Computed values

When Li₅Nb₄SbF₃₀ (No. 143) is calculated with r2SCAN+rVV10, the net magnetization is 0.00 Bohr magnetons per atom.
When CaHf₂SnS₆ (No. 12) is calculated with r2SCAN+rVV10, the incompressibility is 45 GPa.
When CdZn₇Se₈ (No. 216) is calculated with HSE06, the theoretical band-gap energy is 2.22 eV.
We ran r2SCANh on LiSbTe2 (R-3m) and found that its mean atomic volume is 28.5 Å³ per atom.
When the (112) facet of Hf₂Sb (No. 139) is calculated with r2SCAN, the γ_surf is 1.33 J/m^2.
When EuICl (No. 59) is calculated with HSE06, the theoretical band-gap energy is 3.41 eV.
We ran the study of a defect (r2SCAN, along one configuration coordinate) on a P substitutional on S (P(S)) in cadmium gallium sulfide (CdGa₂S₄) (No. 5) and found that its FWHM of the defect emission band at room temperature is 0.42 eV and its total Huang-Rhys (HR) factor of the defect centre is 23.8.
When BaHf₃V₈O₂₄ (No. 2) is calculated with HSE06, the E_form is -2.85 eV/atom.
We ran HSE06 on Ti3O3N2 (Amm2) and found that its theoretical minimum direct band gap is 2.90 eV, its D_calc is 4.06 g/cm³ and its E_compound − E_competing phases is 3 meV/atom.
When TlCuMgCdS₄ (No. 82) is calculated with DD-r2SCANH with spin-orbit coupling, the DD-r2SCANH minimum direct gap minus fundamental gap is 0.00 eV.
When Co₂Ni₂Cu (No. 139) is calculated with r2SCAN, the D_calc is 9.21 g/cm³, the cohesive energy of the solid is 4.51 eV/atom and the DOS at the Fermi level is 0.699 per eV per atom.
We ran r2SCAN on the (112̄3) facet of Sr₃SnSeS₃ (No. 160) and found that its γ_surf is 0.58 J/m^2.
When La4Pt9Ga24 (C2/m) is calculated with r2SCAN, the D_calc is 10.07 g/cm³, the E_compound − E_competing phases is -14 meV/atom, the cohesive energy of the solid is 4.43 eV/atom and the DOS at the Fermi level is 0.19 per eV per atom.
We ran r2SCAN+rVV10 on the (001) facet of indium monobromide (InBr) (No. 63) and found that its γ_surf is 0.26 J/m^2.
When Ga2O3 (Pbcn) is calculated with r2SCAN, the mean atomic volume is 9.4 Å³ per atom. In the lab, Ga2O3 (C2/m) shows a volume of 10.44 Å³/atom (273 K, diffraction).
We ran TASK on Ba₅Sr₂O₅(O₂)₂ (No. 139) and found that its theoretical band-gap energy is 3.49 eV.
When CaFeMoSb₂(PO₄)₆ (No. 146) (carriers: both) is calculated with HSE06 with spin-orbit coupling where it matters, averaged at 300 K, over all directions (remark: without spin-orbit coupling), the average effective mass of holes with the HSE06 hybrid functional is 32.16 m_e.
When La₂Be₂SiO₇ (No. 15) is calculated with r2SCAN, the mean atomic volume is 11.5 Å³ per atom.
We ran HSE06 on SnSb₂Te₄ (No. 166) and found that its E_g (HSE06, freestanding monolayer) is 0.91 eV.
When ThMo₆Se₈ (No. 148) is calculated with HSE06, the theoretical band-gap energy is 1.23 eV.
We ran r2SCAN on the (110) surface of HgZn3O4 (Pmn21) and found that its γ_surf is 0.87 J/m^2.
When B₂AsP (No. 156) is calculated with HSE06, the theoretical band-gap energy is 1.69 eV.
When HfGeSe (No. 129) is calculated with r2SCAN+rVV10, the mean atomic volume is 18.6 Å³ per atom. Experimentally, it has a volume of 18.61 Å³/atom (diffraction).
When the (100) surface of Sr3AlSb2P (Cmce) is calculated with r2SCAN+rVV10, the γ_surf is 0.49 J/m^2.